InGa4AsSb4 in R3m; PET-MAD-S 1.6 (machine-learned potential); volume per atom 28.9 Å^3/atom
cubic CInMn₃ in No. 221, spin polarisation off; AM05; volume per atom 11.2 Å^3/atom
trigonal CGe₆Sn in No. 156, uniaxial strain ∥ [0001]: +2%; r²SCAN; volume per atom 21.4 Å^3/atom
hexagonal Re in No. 194, uniaxial strain ∥ [0001]: +2%; GGA-PBE; volume per atom 15.1 Å^3/atom
wurtzite InN in P63mc, +2.4% biaxial strain in the (0001) plane; PET-OMat-S (machine-learned potential); volume per atom 16.6 Å^3/atom [observed: unstrained InN (P63mc): volume 15.39 Å³/atom (diffraction)]
BaSrZr2O6 in P4/mmm; GGA-PBEsol; volume per atom 14.3 Å^3/atom
tetragonal B₂Mo₅Si in No. 140; GGA-PBEsol; volume per atom 12.4 Å^3/atom [observed: volume 12.46 Å³/atom (diffraction)]
rhombohedral InO₄ScZn in No. 160; MACE-MPA-0 (machine-learned potential); volume per atom 13.2 Å^3/atom